Q: What does DFT-LDA give for WC-type ZrS (P-6m2) (remark: without LO-TO splitting)?
A: The top zone-centre optical mode is 337 1/cm.

Q: What does PBE0@PBE give for the cadmium palladium fluoride CdPdF6 (R-3) (using the CdSnF6 cell parameters)?
A: The theoretical lowest direct bandgap is 4.540 eV.

Task: estimate the r²SCAN result for HfBe (Cmmm) (remark: doubtful: it includes the strain energy of another functional's geometry).
Answer: alloy formation energy referenced to the P63/mmc phases of beryllium and hafnium -113.9 meV per atom

Q: What does LAK give for rutile SnO2 (P42/mnm) (at 4 GPa)?
A: The average volume per atom is 12.0 Å³/atom.
When SnO2 (P42/mnm) at ambient pressure is measured, the volume is 11.91 Å³/atom (diffraction).